DFT results

We ran LAK on body-centered orthorhombic BeH2 and found that its enthalpy of formation is -0.10 eV per atom. As measured, BeH2 (phase not stated) has a formation enthalpy of -4.6 kcal/mol (298.15 K). When tetragonal BaMoO4 is calculated with DFT-r2SCAN, the enthalpy of formation is -2.77 eV per atom. Measurements on it find a formation enthalpy of -373.8 kcal/mol (298 K). When CoP (Pnma) is calculated with BLYP, the atomic volume is 12.3 Å3/atom. Measurements on it find a volume of 11.66 Å³/atom (diffraction). We ran PBE+D3 on BIBO (B3BiO6) and found that its shear modulus (isotropic average) is 28.1 GPa, its E (polycrystalline average) is 70.3 GPa, its effective isotropic Poisson ratio is 0.249, its C11 is 204 GPa, its C12 is 65.2 GPa and its C13 is 64.8 GPa. We ran DFT-PBE on rock-salt CoO (Fm-3m, No. 225) and found that its enthalpy of formation is -0.60 eV per atom. In experiments on CoO (Fm-3m), the formation enthalpy is -237.9 kJ/mol. We ran HSE06+D3 on half-Heusler CoSbTi and found that its atomic volume is 15.7 Å3/atom. We ran revPBE+D3 on ilmenite FeO3Ti (R-3, No. 148) and found that its atomic volume is 10.3 Å3/atom. As measured, FeO3Ti (R-3) has a volume of 10.53 Å³/atom (diffraction). We ran vdW-DF3-opt2 on ClInS4Sb2 (C2/m, No. 12) and found that its calculated lowest direct bandgap is 1.51 eV. When it is measured, the band gap is 1.8 eV (UV-vis diffuse reflectance).